Simulation summary

The (110) facet of VSnO4 (vanadium tin oxide) [I41md] (4.6 Å thick) was studied in MACE-MPA-0 (machine-learned potential), where its specific surface energy equals 0.89 J m-2.
Within PBEsol+SOC, Mo_Co in B20 cobalt monosilicide (1-in-16 replacement) is found to have a calculated E_LUMO − E_HOMO of 0.000 eV.
The (11-20) facet of SrIn2P2 (strontium indium phosphide) [R-3m] (6.1 Å thick) was studied in r2SCAN, where its specific surface energy equals 0.86 J m-2.
Ga substituting for B in PdNi2B [Cmcm] (1 in 6) was studied in LDA+U, where its electronic density of states near the Fermi level (within about 0.4 eV) equals 0.474 states/eV per atom.
Hf_La in CsRbLa2O4 (cesium rubidium lanthanum oxide) [P-6m2] (1-in-8 replacement) was studied in r²SCAN+D3(BJ) (remark: doubtful: it includes the strain energy of another functional's geometry), where its substitutional energy equals 1.28 eV.
Al2 As3 B1 In2 N2 [Pm] was studied in HSE06 (remark: doubtful: it includes the strain energy of another functional's geometry), where its alloy formation enthalpy from the R3m parent compounds In4BN2As3 and Al4BN2As3 equals 5.160 meV per atom.
Within LDA, a two-dimensional crystal of Zr3NbS8 (zirconium niobium sulfide) [R-3m] (2-layer-thick film) is found to have an electron work function of 5.68 eV.
Within PET-OMAD-S (machine-learned potential), TiPdSi (titanium palladium silicide) [Pnma] is found to have a formation energy of -0.92 eV atom⁻¹.
A neutral Cu vacancy in CaMg8Cu4 [C2/m] (26-atom cell) was studied in TM, where its electronic density of states near the Fermi level (within about 0.4 eV) equals 0.457 states/eV per atom.
Within TASK, a sheet of Mo2S2SeTe [C2/m] (3 layers) (remark: doubtful) is found to have a VBM depth below vacuum of 4.60 eV.
Within HSE06, a two-dimensional crystal of Hf4 S4 Se1 Te3 is found to have a calculated energy band gap of 0.75 eV.
Within r2SCAN, the (110) surface of Ag9Cu [P4/m] (9.0 Å film) is found to have an electron work function of 4.19 eV.
A neutral Ge vacancy in YScGe2O7 [C2] (33-atom cell) was studied in PBEsol (remark: doubtful), where its total spin magnetic moment of the cell equals 2 μB and its largest atomic spin magnetic moment equals 1.064 μB.
Within PBEsol, the (010) surface of BaMnF4 [Cmc21] (15.1 Å film) (remark: not the ground state) is found to have an EA of 2.02 eV.
Within r2SCAN, V_Ag[0] in K3Ag3Sb2 (potassium silver antimonide) [R-3m] (32-atom host supercell, chemical potentials taken from the elemental phases) is found to have a defect formation enthalpy ΔH_f of 1.04 eV.
Within PBEsol, In_i[0] in intermetallic HfZr6In [P-6m2] (24-atom host supercell, chemical potentials taken from the elemental phases) is found to have a defect formation enthalpy ΔH_f of 2.28 eV.
La substituting for Sr in SrMgSi [Pnma] (1 in 16) was studied in HSE06, where its calculated widest gap in the density of states around E_F equals 0.287 eV.
Within GAM, the (010) facet of intermetallic RhCu5Al6 [Cmmm] (6.3 Å thick) (remark: doubtful) is found to have an electron work function of 4.50 eV.
Within rev-vdW-DF2, Cs_K in KAs2 (potassium arsenide) [C2/m] (1-in-12 replacement) is found to have a calculated widest gap in the density of states around E_F of 0.320 eV and a calculated E_LUMO − E_HOMO of 0.320 eV.
Within PET-OMat-S (machine-learned potential), the (11-20) facet of intermetallic Ta3W2Mo [P3m1] (9.1 Å thick) is found to have a specific surface energy of 2.66 J m-2.
Within r2SCAN, Te_Br (site 2 of 2) in Br6 K2 Rb1 Sb1 [R3] (1-in-18 replacement) is found to have a total spin magnetic moment of the cell of 1 μB and a largest atomic spin magnetic moment of 0.446 μB.
Within PET-OMat-S (machine-learned potential), intermetallic Mg2FeCu7In2 [P21] (intermediate defect pair) is found to have a defect–defect interaction energy (negative if attractive) of -0.025 eV.
Ta [Im-3m] was studied in PBEsol, where its volume per atom equals 17.7 Å³ per atom. Measurements on it find a volume of 18.06 Å³/atom (diffraction).
The (101) facet of intermetallic Pd3CuGa2 [P4/mmm] (11.7 Å thick) was studied in v2-sregTM, where its electron work function equals 4.46 eV.